Computed values

PET-OMAD-S (machine-learned potential) run on Ge13C (I-4m2), -2% equibiaxial strain in (001) finished: elastic strain energy = 6.588 meV atom⁻¹, average in-plane stress (σ_xx + σ_yy)/2 (tensile > 0) = -2.586 GPa
TASK run on RbCs2As (Fm-3m) finished: hole effective mass (harmonic mean over directions) = 1.136 mₑ
rVV10 run on 2H-molybdenum ditelluride finished: lowest ω_opt(Γ) (< 0 if imaginary) = 22.92 cm^-1, κ_l,avg (300 K) = 13.94 W m⁻¹ K⁻¹, 300 K lattice thermal conductivity (LTC) transverse to the c axis = 19.84 W m⁻¹ K⁻¹, κ_l,avg (300 K, no isotope scattering) = 14.82 W m⁻¹ K⁻¹; vs measured: thermal conductivity = 19 W/(m K) (single crystal, in the basal plane, 300 K, beam-offset TDTR)
SevenNet-l3i5 (machine-learned potential) run on LiIBr2 (P6_3/mmc) finished: V/N = 31 Å^3/atom
OFR2 run on Ta2NbSi (Ama2), +1% equibiaxial strain in (010) finished: near-Fermi-level density of states (DOS, window half-width ≈ 0.2 eV) = 1.069 states/eV per atom, elastic strain energy = 2.634 meV atom⁻¹, average in-plane stress (σ_xx + σ_yy)/2 (tensile > 0) = 2.896 GPa
rMS-RPBEl run on In3GaP3As (Pm), 6 GPa finished: V/N = 24 Å^3/atom
r2SCAN+rVV10 run on Y2Cu6B (Fm-3m) finished: V/N = 15 Å^3/atom
DFT-PBEsol run on RbNaMg2As2 (P4mm) (remark: doubtful) finished: low-frequency dielectric constant = 15